Calculated properties

As measured, NbSe2 (P-6m2) has a volume of 21.56 Å³/atom (diffraction).
Q: What does HSE06+D3(BJ) give for 1T-niobium diselenide in P-3m1?
A: The average volume per atom is 20 Å^3/atom.

Task: estimate the DFT (PBEsol) result for monoclinic CdSnSiO<sub>5</sub> in C2/c (uniaxial strain ε = -0.8% along [001]).
Answer: average volume per atom 12 Å^3/atom

Task: estimate the PBEsol+D3(BJ) result for Cs2RbKF4 in P2/m.
Answer: average volume per atom 22 Å^3/atom

Task: estimate the AM05 result for tetragonal SrNi<sub>2</sub>As<sub>2</sub> in I4/mmm (remark: doubtful: it relaxed to a cell whose proportions differ from the given one's by over 8%).
Answer: average volume per atom 17 Å^3/atom